Computed values

Within PBEsol, In substituting for Ca in Pd5CaSe (space group P4/mmm) (1 in 4) is found to have a lattice constant a of 4.043 Å, a lattice constant c of 7.045 Å, a mean distance from the doped site to its 12 nearest neighbours of 2.834 Å and a change in volume per atom of -0.801 %.
Within r²SCAN, Ru3Sb (space group Pm-3m) is found to have a lattice constant a of 3.923 Å.
MoTaCN (space group R3m) was studied in PBEsol, where its lattice constant a equals 3.106 Å and its lattice constant c equals 15.30 Å.
GaTa3Be (space group C2/m) was studied in PBEsol, where its lattice constant a equals 9.456 Å, its lattice constant b equals 9.452 Å and its lattice constant c equals 3.361 Å.
Within PBEsol, CuAuCs2O2 (space group C2/m) is found to have a lattice constant a of 10.61 Å, a lattice constant b of 5.823 Å, a lattice constant c of 5.333 Å, a density of 5.635 g/cm³, a mean distance to the nearest neighbour of 2.239 Å and a β of the conventional cell of 93.32 °.
hübnerite (WMnO4) was studied in PBEsol, where its lattice constant a equals 4.733 Å, its lattice constant b equals 5.712 Å, its lattice constant c equals 4.983 Å, its density equals 7.465 g/cm³, its mean distance to the nearest neighbour equals 1.897 Å and its β of the conventional cell equals 91.16 °. Experimentally, it has a = 4.83, b = 5.76, c = 4.994 Å (X-ray diffraction, on the paper's own axes) and a density of 7.2 g/cm³ (monoclinic, 298 K).
MoIn2O6 (space group P-31m) was studied in PBEsol, where its lattice constant a equals 5.254 Å and its lattice constant c equals 4.420 Å.
Within PBEsol, Nb_Zr in WZrCO (space group R3m) (substitution level 1/7) is found to have a lattice constant a of 3.139 Å, a lattice constant c of 16.25 Å, a mean distance from the doped site to its 6 nearest neighbours of 2.198 Å and a change in volume per atom of -0.710 %.
Sn_Ga in 2H-GaAgO2 (doped with 25% tin) was studied in PBEsol, where its lattice constant a equals 3.052 Å, its lattice constant c equals 12.64 Å, its mean distance from the doped site to its 6 nearest neighbours equals 2.154 Å and its change in volume per atom equals 6.851 %.
AlGaN2 (space group P3m1) was studied in PBE, where its lattice constant a equals 3.172 Å and its lattice constant c equals 5.143 Å.
Within PBE, Hg_In in Al3GaInN5 (space group R3m) (substitution level 1/4) is found to have a lattice constant a of 3.204 Å, a lattice constant c of 40.13 Å, a mean distance from the doped site to its 4 nearest neighbours of 2.233 Å and a change in volume per atom of 0.118 %.
Within PBEsol, Sn_Pb (6-fold site) in Pb3O4 (space group P4_2/mbc) (substitution level 1/12) is found to have a lattice constant a of 8.807 Å, a lattice constant c of 6.602 Å, a mean distance from the doped site to its 6 nearest neighbours of 2.099 Å and a change in volume per atom of -1.495 %.
Within PBE, Ir_Rh (site 3 of 3) in Rh6YLaB2 (space group P4/mmm) (doped with 16.7% iridium) is found to have a lattice constant a of 4.248 Å, a lattice constant c of 8.475 Å, a mean distance from the doped site to its 2 nearest neighbours of 2.124 Å and a change in volume per atom of 0.281 %.
Within r²SCAN, N_O in B6O (space group R-3m) (doped with 12.5% nitrogen) is found to have a lattice constant a of 5.384 Å, a lattice constant c of 12.27 Å, a mean distance from the doped site to its 3 nearest neighbours of 1.478 Å and a change in volume per atom of 0.224 %.
Cu_Zn (site 4 of 4) in Zn3S2Se (space group R3) (substitution level 1/12) was studied in PBEsol, where its lattice constant a equals 6.620 Å, its lattice constant c equals 19.00 Å, its mean distance from the doped site to its 4 nearest neighbours equals 2.290 Å and its change in volume per atom equals -1.215 %.
Sb substituting for Bi in YPtBi (space group F-43m) (1 in 8) was studied in r²SCAN, where its lattice constant a equals 6.691 Å, its mean distance from the doped site to its 4 nearest neighbours equals 2.837 Å and its change in volume per atom equals -0.673 %.
Ge2SeTe (space group Cm) was studied in PBEsol, where its lattice constant a equals 7.163 Å, its lattice constant b equals 4.044 Å, its lattice constant c equals 6.971 Å and its β of the conventional cell equals 109.1 °.
P_Si (site 2 of 3) in Ti2Si3C5 (space group R3m) (doped with 16.7% phosphorus) was studied in PBE, where its lattice constant a equals 3.156 Å, its lattice constant c equals 39.87 Å, its mean distance from the doped site to its 4 nearest neighbours equals 1.886 Å and its change in volume per atom equals -0.644 %.
SnGe2SeTe2 (space group P3m1) was studied in PBE, where its lattice constant a equals 4.237 Å, its lattice constant c equals 10.97 Å, its density equals 5.821 g/cm³, its mean distance to the nearest neighbour equals 2.855 Å and its mean distance from Se to its 6 nearest neighbours equals 3.008 Å.
In2Si2O7 (space group C2/m) was studied in PBEsol, where its lattice constant a equals 6.634 Å, its lattice constant b equals 8.659 Å, its lattice constant c equals 4.731 Å, its density equals 4.982 g/cm³, its mean distance to the nearest neighbour equals 1.724 Å and its β of the conventional cell equals 102.6 °. As measured, it has a = 6.626, b = 8.604, c = 4.707 Å (single crystal, 300 K, single-crystal X-ray diffraction, on the paper's own axes) and a density of 5112 kg/m³, or 5.112 g/cm³.
Within LDA, rhombohedral In2O3 is found to have a lattice constant a of 5.472 Å and a lattice constant c of 14.39 Å. In the lab, it shows a = 5.478, c = 14.51 Å (rhombohedral).
Sr_La in LaB6 (space group Pm-3m) (substitution level 1/8) was studied in r²SCAN, where its lattice constant a equals 4.156 Å, its mean distance from the doped site to its 24 nearest neighbours equals 3.056 Å and its change in volume per atom equals 0.265 %.
Sc substituting for Ca (site 1 of 2) in Ca3MnO4 (space group C2/m) (under +0.5% of biaxial strain in the (010) plane ({110} on the underlying cubic axes), 16.7% Sc) was studied in PBEsol, where its lattice constant a equals 10.98 Å, its lattice constant b equals 3.239 Å, its lattice constant c equals 5.771 Å, its mean distance from the doped site to its 6 nearest neighbours equals 2.204 Å and its change in volume per atom equals -1.947 %.
Within PBE, Nb_Ta in Ta2CdBa3O9 (space group P-3m1) (substitution level 1/4) is found to have a lattice constant a of 5.950 Å, a lattice constant c of 7.356 Å, a mean distance from the doped site to its 6 nearest neighbours of 2.024 Å and a change in volume per atom of -0.042 %.
Pb_Ta (site 1 of 2) in NbTaC2 (space group P-6m2) (substitution level 1/9) was studied in PBE, where its lattice constant a equals 3.737 Å, its lattice constant c equals 13.43 Å, its mean distance from the doped site to its 5 nearest neighbours equals 2.361 Å and its change in volume per atom equals 2.386 %.
Within PBE, InGaPAs (space group P3m1) is found to have a lattice constant a of 4.120 Å and a lattice constant c of 13.68 Å.
Within r²SCAN, PbCd4S5 (space group C2/m) is found to have a lattice constant a of 13.02 Å, a lattice constant b of 3.930 Å, a lattice constant c of 9.640 Å, a density of 6.330 g/cm³, a mean distance to the nearest neighbour of 2.712 Å and a β of the conventional cell of 119.7 °.
Within PBEsol, P_O in rutile-type SiO2 (substitution level 1/16) is found to have a lattice constant a of 4.337 Å, a lattice constant c of 2.735 Å, a mean distance from the doped site to its 3 nearest neighbours of 2.079 Å and a change in volume per atom of 8.888 %.
Within rev-vdW-DF2, As_Te (site 5 of 7) in GeBi2Sb2Te7 (space group P3m1) (substitution level 1/21) is found to have a lattice constant a of 4.317 Å, a mean distance from the doped site to its 6 nearest neighbours of 2.930 Å and a change in volume per atom of -1.649 %.
Al2InSc2N5 (space group Cm) was studied in PBE, where its lattice constant a equals 10.25 Å, its lattice constant b equals 3.085 Å, its lattice constant c equals 7.661 Å, its density equals 5.091 g/cm³, its mean distance to the nearest neighbour equals 2.090 Å and its β of the conventional cell equals 117.7 °.
Pt_Cu (4-fold site) in SnCu4As10 (space group R3m) (substitution level 1/8) was studied in PBE, where its lattice constant a equals 7.946 Å, its lattice constant c equals 19.50 Å, its mean distance from the doped site to its 4 nearest neighbours equals 2.403 Å and its change in volume per atom equals 2.039 %.
Within PBE, a 2D form of TiZrSe4 is found to have a lattice constant a of 3.663 Å, a lattice constant b of 6.356 Å, a mean distance to the nearest neighbour of 2.607 Å, a height between the outermost atoms of 3.202 Å and a mean distance from Se to its 3 nearest neighbours of 2.638 Å.